First-principles data

Na3Al2V3O12 [Ia-3d], neutral O-site vacancy, oxygen-rich environment by DFT-r2SCAN → ΔE_f 5.55 eV
LaAuO2 [R-3m] by the study of doping limits (r²SCAN, against HSE06's band edges) → n-type dopability limit below the conduction-band minimum (CBM) 1.24 eV
BiSbO3 [P21212] by DFT-HSE06 → theoretical E_g (direct) 3.05 eV
yttrium orthoborate [R-3c] by r²SCAN+rVV10 → weighted surface energy of the Wulff shape 1.15 J/m2, percentage of total facet area from the dominant form in the equilibrium morphology 72 %, equilibrium crystal shape (ECS) flatness 1.22, Wulff shape elongation 1, Wulff crystal sphericity 0.89, E_f of a 5 nm nanoparticle -3.273 eV/atom
Cd2Al2Te5 [C2] by HSE06+D3 → theoretical energy gap 2.43 eV
CuInSiS4 [I-4] by r²SCAN+rVV10 → density ρ 3.72 g/cc, energy above the convex hull of competing phases -11 meV/atom, crystal binding energy relative to isolated atoms 4.11 eV/atom
Cu2In2Se3S [C2] by DFT-r2SCAN → density ρ 5.49 g/cc, energy above the convex hull of competing phases 2 meV/atom, crystal binding energy relative to isolated atoms 3.47 eV/atom
Fe4AsP3 [Pm], (011) slab by DFT-r2SCAN → r2SCAN E_ads(H2, molecular) -0.15 eV
Zn3Ga2N4 [P63/mmc] by DFT-r2SCAN → ε_∞ (r2SCAN) 7.92
ZrTiNbN4 [P2/m] by DFT-r2SCAN → magnetization M 0.00 μ_B/atom
silver(I) tricyanomethanide [Ima2] by DD-r²SCANH with spin-orbit coupling → smallest vertical gap relative to the band gap E_g, both from DD-r2SCANH 0.07 eV
AgCu2AsTe4 [I-42m] by DFT-r2SCAN → cell volume per atom 28.0 Å3/atom
scheelite-type gadolinium orthovanadate by DFT-r2SCAN → cell volume per atom 12.2 Å3/atom; vs measured: GdVO4 (I41/amd): volume 13.63 Å³/atom (diffraction)
Rh3GaSb [P4/nmm] by DFT-r2SCAN → cell volume per atom 16.3 Å3/atom
Ta2Co3Si [R-3m] by DFT-r2SCAN → density ρ 12.51 g/cc, energy above the convex hull of competing phases 21 meV/atom, crystal binding energy relative to isolated atoms 6.18 eV/atom, density of states at the Fermi level 0.77 per eV per atom
zinc silicon diphosphide [Pca2_1], (010) slab, same orientation, cut at a different position by DFT-r2SCAN → surface energy per unit area 0.94 J/m2
Sc5Pd4Pt5ZnSn4 [I-4], (101) slab by DFT-r2SCAN → surface energy per unit area 1.35 J/m2
Ta8N13 [Pmm2] by DFT-r2SCAN → ΔE_f -1.24 eV/atom
Sc7Ti3B12N3Cl [P3m1] by DFT-r2SCAN → magnetization M 0.00 μ_B/atom
CaAgPO4 [Cmcm] by DFT-HSE06 → theoretical energy gap 3.79 eV
CaNbO3 [P-1], (010) surface by DFT-r2SCAN → surface energy per unit area 1.05 J/m2
VSbI2 [P-3m1] by r²SCAN+rVV10 → maximum local moment m_max 2.66 μB, magnetisation μ_0M 0.00 T, E(lowest non-FM order) − E(FM) -7 meV per magnetic atom
Na2CdSiSe4 [P-42_1m] by DFT-r2SCAN → magnetization M 0.00 μ_B/atom
Tm2SiO5 [P21/c] by DFT-r2SCAN → density ρ 7.67 g/cc, energy above the convex hull of competing phases 16 meV/atom
CsBiTeS [P21/c] by r²SCAN+rVV10 → shear modulus 13 GPa, Young's modulus (Y) 33 GPa
Bi4O7 [P-1] by DFT-HSE06 → theoretical E_g (direct) 2.32 eV, theoretical fundamental gap including spin–orbit effects 2.14 eV; vs measured: band gap 1.82 eV (powder, UV-vis diffuse reflectance)
La10Ru7Rh3Si10 [P-4m2] by r²SCAN, with faces that a learned potential relaxed and DFT didn't → E_f (5 nm NP, from slabs relaxed by MLIP, not DFT) -0.677 eV/atom
NbFeSn [Pnma] by DFT-r2SCAN → bulk modulus K 135 GPa
AgSbS [Pnma] by r²SCAN+rVV10 → cell volume per atom 26.6 Å3/atom
LaMoO4 [C2/c] by r²SCAN+U → ΔE_f -2.87 eV/atom
Sr3PbSe4 [Pm-3m] by DD-r²SCANH with spin-orbit coupling → theoretical energy gap 0.96 eV
W7ReSi4 [P4/mmm] by DFT-r2SCAN → shear modulus 182 GPa, Young's modulus (Y) 450 GPa